Simulation summary

We ran DFT (r2SCAN) on Ag2HgPbTe4 in I-42m (remark: without LO-TO splitting) and found that its maximum zone-center phonon frequency (no LO-TO splitting) is 142 cm^-1. When the Hf-Ag-Sn compound HfAgSn in #186 is calculated with MACE-MPA-0 (machine-learned potential), the lowest Γ-point phonon frequency excluding acoustic modes (imaginary reported as negative) is 75.31 cm^-1. When delafossite PdCoO2 in #166 (biaxial ε_∥ = -0.8%, (10-10) plane) is calculated with DFT (r2SCAN) (remark: without LO-TO splitting), the maximum zone-center phonon frequency (no LO-TO splitting) is 731 cm^-1. Measurements on unstrained PdCoO2 (delafossite, R-3m) find a highest zone-centre phonon of 730 cm⁻¹ (single crystal). When the Co-Au-In compound CoAuIn in #74 is calculated with DFT (r2SCAN), the Debye temperature from elastic constants is 279.5 K.